Computed values

Task: estimate the optB88-vdW result for Bi4P2Te5Se in P3m1 (+2% biaxial strain in the (10-10) plane).
Answer: average volume per atom 32.0 Å³/atom

Task: estimate the GGA-PBEsol result for Na3As-type Na₃Sb (+1.6% biaxial strain in the (0001) plane).
Answer: average volume per atom 29.8 Å³/atom
Experiment gives unstrained Na3Sb (P63/mmc) a volume of 29.48 Å³/atom (diffraction).

Task: estimate the GGA-PBE result for Ge₇Si in No. 8 (-2% biaxial strain in the (010) plane).
Answer: average volume per atom 22.7 Å³/atom

Q: What does r²SCAN give for Mo₂N in No. 141 (+1% biaxial strain in the (001) plane)?
A: The average volume per atom is 12.1 Å³/atom.
Measurements on unstrained Mo2N (I41/amd) find a volume of 11.76 Å³/atom (diffraction).

Q: What does MACE-MPA-0 (machine-learned potential) give for MgZnAs2O7 in C2?
A: The average volume per atom is 12.3 Å³/atom.

Q: What does PET-OMat-S (machine-learned potential) give for GeHf₂O₈Si in No. 35?
A: The average volume per atom is 10.7 Å³/atom.

Q: What does optB88-vdW give for h-BN?
A: The average volume per atom is 9.0 Å³/atom.
In experiments on BN (P63/mmc), the volume is 9.04 Å³/atom (diffraction).

Q: What does GGA-PBE give for EuSrHfZrO6 in F-43m?
A: The average volume per atom is 14.3 Å³/atom.

Task: estimate the PET-OMAD-S (machine-learned potential) result for GaInN₂ in No. 115.
Answer: average volume per atom 13.3 Å³/atom

Task: estimate the GGA-PBEsol result for Ta3Ru3Ge2Si in P-6.
Answer: average volume per atom 14.9 Å³/atom

Q: What does GGA-PBE give for 2H-SiC in P63mc (+1% biaxial strain in the (0001) plane)?
A: The average volume per atom is 10.7 Å³/atom.
Measurements on unstrained SiC (P63mc) find a volume of 10.34 Å³/atom (diffraction).

Q: What does PET-MAD-S 1.6 (machine-learned potential) give for pyrite FeS₂?
A: The average volume per atom is 13.1 Å³/atom.
As measured, it has a volume of 13.25 Å³/atom (295 K, diffraction).

Task: estimate the GGA-PBEsol result for MgCdSe2 in I-42d.
Answer: average volume per atom 27.1 Å³/atom

Q: What does GGA-PBE give for PbRuO3 in Pm-3m (at 2.5 GPa)?
A: The average volume per atom is 12.5 Å³/atom.

Q: What does GGA-PBEsol give for BaFe₂O₆Ti in No. 123 (remark: doubtful)?
A: The average volume per atom is 10.5 Å³/atom.

Q: What does PET-MAD-S 1.6 (machine-learned potential) give for BaO₂ in No. 62?
A: The average volume per atom is 16.6 Å³/atom.
When BaO2 (I4/mmm) is measured, the volume is 16.33 Å³/atom (diffraction).

Task: estimate the GGA-PBE result for Pd3NiGe2Si2 in Pm.
Answer: average volume per atom 15.2 Å³/atom

Q: What does MACE-MPA-0 (machine-learned potential) give for AlInSb₆Sc₂Y₂ in No. 10?
A: The average volume per atom is 27.5 Å³/atom.

Q: What does PBE+D3 give for MgO₂Zn in No. 65?
A: The average volume per atom is 12.8 Å³/atom.

Task: estimate the GGA-PBEsol result for AlO₄ScZn in No. 160 (-1.2% biaxial strain in the (0001) plane).
Answer: average volume per atom 10.6 Å³/atom

Q: What does GGA-PBEsol give for O₂Ti in No. 227 (-1.2% biaxial strain in the (001) plane)?
A: The average volume per atom is 24.1 Å³/atom.
In experiments on unstrained O2Ti (P42/mnm), the volume is 10.41 Å³/atom (diffraction).

Q: What does GGA-PBE give for Ge₄Ni₄Sc₃ in No. 71?
A: The average volume per atom is 15.2 Å³/atom.

Task: estimate the PET-OMat-S (machine-learned potential) result for rhombohedral Sb in No. 166 (+2.4% biaxial strain in the (0001) plane).
Answer: average volume per atom 32.6 Å³/atom
Experimentally, unstrained Sb (R-3m) has a volume of 29.96 Å³/atom (4 K, diffraction).

Q: What does PBE+D3(BJ) give for AlIn₇P₈ in No. 111?
A: The average volume per atom is 25.2 Å³/atom.